## Cr₂₃C₆ (Fm3̄m)
OFR2 results
ΔHf: -0.07 eV/atom
experimental value: formation enthalpy = -328.44 kJ/mol (298 K)

## Zr₂Ga (I4/mcm)
HSEsol results
ΔHf: -0.54 eV/atom
experimental value: formation enthalpy = -160 kJ/mol, or -0.553 eV per atom (give or take 0.022, by direct synthesis calorimetry)

## ScAlO3 perovskite (Pnma)
vdW-DF3-opt2 results
ΔHf: -3.52 eV/atom

## MnP-type IrSi
RPBE results
ΔHf: -0.66 eV/atom
experimental value: formation enthalpy = -134 kJ/mol, or -0.694 eV/atom (298 K)

## CsCl-type LuPd
vdW-DF3-opt2 results
ΔHf: -0.93 eV/atom

## InTe (Fm-3m)
revPBE+D3 results
ΔHf: -0.29 eV/atom
experimental value: InTe (I4/mcm): formation enthalpy = -17.2 kcal/mol, or -0.373 eV/atom (298 K)

## shandite-type Co₃Sn₂S₂
r2SCAN+rVV10, corrected for spin-orbit coupling results
ΔHf: -0.32 eV/atom

## C15 PrPt₂
HSE06 results
ΔHf: -1.15 eV/atom

## CuP₂ (P2₁/c)
rev-vdW-DF2 results
ΔHf: -0.13 eV/atom
experimental value: formation enthalpy = -121 kJ/mol (298 K)

## rock-salt CaTe
r2SCAN, corrected for spin-orbit coupling results
ΔHf: -1.92 eV/atom
experimental value: formation enthalpy = -63 kcal/mol

## ordered In₀.₅Al₀.₅P (I4̄2d)
r2SCAN0 results
ΔHf: -0.62 eV/atom

## KF (Fm-3m)
r2SCAN+rVV10 results
ΔHf: -2.97 eV/atom
experimental value: formation enthalpy = -567.3 kJ/mol (298 K)